Computed values

[rigid-ion Morse (force field)] brookite TiO2 [Pbca], +1.2% (001) biaxial strain: volume per atom = 11 A^3/atom; vs lab value: unstrained TiO2 (Pbca): volume = 10.72 Å³/atom (diffraction)
[PET-OMAD-S (machine-learned potential)] reidite-type HfSiO4: volume per atom = 10 A^3/atom; vs lab value: HfSiO4 (I41/amd): volume = 10.73 Å³/atom (diffraction)
[PET-OMat-S (machine-learned potential)] tetragonal ordered W0.5Mo0.5O3 [P4/nmm], -1.5% (001) biaxial strain: volume per atom = 14 A^3/atom
[MS2] hexagonal NbCrN2 [P-6m2]: volume per atom = 10 A^3/atom
[PBE+U] orthorhombic Gd2Cd3Bi4 [Cmce]: volume per atom = 29 A^3/atom
[r2SCAN] anatase IrO2 [I41/amd]: volume per atom = 12 A^3/atom; vs lab value: IrO2 (P42/mnm): volume = 10.68 Å³/atom (diffraction)
[LDA] Cd2ZnS3 [I-4m2]: volume per atom = 22 A^3/atom
[LDA] SnMoS4 [P-6m2]: volume per atom = 19 A^3/atom